First-principles data

crystal	symmetry	system	functional	remark	result	observed
ZrO2	P42/nmc	(100) surface, 9.0 Å film	PW91	-	calculated Eg^dir 3.043 eV	ZrO2 (tetragonal, P42/nmc): smallest direct gap 5.87 eV (film, nanostructure, 5 nm layers in Al2O3 nanolaminate, Al2O3 absorption subtracted, optical transmission and reflection)
Zn2SiGeN4	Pc	-	GGA-PBEsol	-	electron effective mass m* 0.26 m_0	-
ZnIn2Te3Se	Cm	-	r²SCAN	doubtful	electron effective mass m* 0.13 m_0	-
InBTeF4	F-43m	-	PET-MAD-S 1.6 (machine-learned potential)	-	V/N 15.3 Å³/atom	-
vacancy-ordered double perovskite Cs2SnCl6	Fm-3m	(111) surface, 17.9 Å film	GGA-PBEsol	-	calculated Eg 2.72 eV	bulk Cs2SnCl6 (cubic vacancy-ordered double perovskite, Fm-3m): optical gap 3.97 eV (powder, UV-visible reflectance/absorption)
C	Fmmm	P substituting for C, 1 in 48	DFT-LDA	doubtful: it includes the strain energy of another functional's geometry	substitutional energy 3.48 eV	-
BiSbOS2	-	two-dimensional (2D) nanosheet	PBEsol+D3(BJ)	doubtful: it includes the strain energy of another functional's geometry	ΔEf -0.55 eV atom⁻¹	-
Mg4ZrSnSi2N8	P1	neutral Sn-on-Si antisite (site 2 of 2), 32-atom cell, from the pure elements	PET-OMat-S (machine-learned potential)	-	E_form 3.67 eV	-
Ba3W2O9	R-3c	Pb substituting for Ba, 1 in 6	GGA-PBE	doubtful: it includes the strain energy of another functional's geometry	substitutional energy 4.39 eV	-
La3Te2S	I4/mmm	-	r²SCAN	-	ΔEf -1.99 eV atom⁻¹	-
ordered W0.5Mo0.5Te2	Pmn2_1	two-dimensional (2D) nanosheet, number of layers: 2	GGA-PBE	-	calculated Eg 0.00 eV	-
GaAlO3	R3c	(11-20) surface, 7.3 Å film	GGA-PBEsol	-	mean distance to the closest neighbouring atom 1.846 angstrom; vertical distance between the film's topmost and bottommost nuclei 6.851 angstrom; shortest interatomic distance 1.759 angstrom	-
ordered Mg0.5Zn0.5O	P3m1	Al-for-Zn substitution, 11.1% Al doping	r²SCAN	-	lattice parameter along the a axis 3.261 angstrom; length of lattice vector c 5.141 angstrom; ⟨dNN⟩ (dopant site, 4-fold coordination) 1.796 angstrom; ΔV_atom/V_atom 0.068 %	-
α-SnO	P4/nmm	sheet, 1 layer	DFT-LDA	-	ΔEf -1.28 eV atom⁻¹	-
AlN	F-43m	(110) surface, 18.5 Å film	DFT-LDA	-	surface energy γ 2.61 J m⁻²	-
Zr8CN7	C2/m	B-for-N substitution (site 3 of 4), 14.3% B doping	GGA-PBE	-	lattice parameter along the a axis 21.55 angstrom; unit-cell parameter b 3.284 angstrom; length of lattice vector c 5.694 angstrom; ⟨dNN⟩ (dopant site, 6-fold coordination) 2.339 angstrom; ΔV_atom/V_atom 2.432 %	-
Cd5ZnSSe5	P3m1	-	GGA-PBE	-	lattice parameter along the a axis 4.292 angstrom; length of lattice vector c 21.20 angstrom	-
RbInBr4	P2_1/c	(010) surface, 3.6 Å thick layer	GGA-PBEsol	-	ionization energy 6.32 eV	-
SnGe2Se3	P3m1	-	rSCAN	-	calculated Eg 0.22 eV	-
AgAu	P4/mmm	-	r2SCAN+rVV10	-	V/N 17.0 Å³/atom	-
fcc Ca	-	-	GGA-PBE	-	lattice parameter along the a axis 5.527 angstrom; D_calc 1.577 g/cm3; mean distance to the closest neighbouring atom 3.908 angstrom; mean separation ⟨d⟩ between calcium and its 12 closest neighbors 3.908 angstrom	a = 5.582 Å (293 K), density 1550 kg/m³, or 1.55 g/cm³ (α fcc, 298 K)
LaAu2	P6/mmm	-	GGA-PBEsol	-	calculated Eg 0.00 eV	-
rock-salt YBi	-	(001) surface, 9.5 Å thick layer	RPBE	-	workfunction 3.62 eV	-
InGaSe2	R3m	-	PET-OMAD-S+D3(BJ) (machine-learned potential)	-	V/N 25.0 Å³/atom	-
LiBGeO4	I-4	(100) surface, 4.5 Å thick layer	r²SCAN	-	calculated Eg 2.83 eV	-
Mo2WS3Se3	-	sheet	GGA-PBEsol	doubtful	ionization energy 5.97 eV	-
MgSiN2	P3m1	-	HSE	-	calculated Eg 2.75 eV	MgSiN2 (wurtzite-type superstructure, orthorhombic, Pna21): band gap 5.6 eV (powder, X-ray absorption and emission spectroscopy)
Cu3AgCl4	P-43m	-	GGA-PBE	-	V/N 21.7 Å³/atom	-
Bi4PO4Cl	C2/m	-	GGA-PBE	-	reciprocal of the direction-averaged inverse hole effective mass 0.573 m_0; modulus of rigidity (Hill average) 32.35 GPa; modulus of elasticity (Hill average) 78.81 GPa	-
Co2Cu	I4/mmm	(100) surface, 6.4 Å thick layer	GGA-PBE	-	surface energy γ 2.12 J m⁻²	-
ordered Hf0.5Ti0.5N	P4/mmm	(110) surface, 8.8 Å thick layer	GGA-PBE	-	surface energy γ 1.35 J m⁻²	-
ordered Ge0.5Si2.5C	Amm2	neutral H interstitial defect, 32-site supercell	r2SCAN+rVV10	-	density of states N(E) averaged over approximately EF ± 0.4 eV 0.164 states/eV per atom	-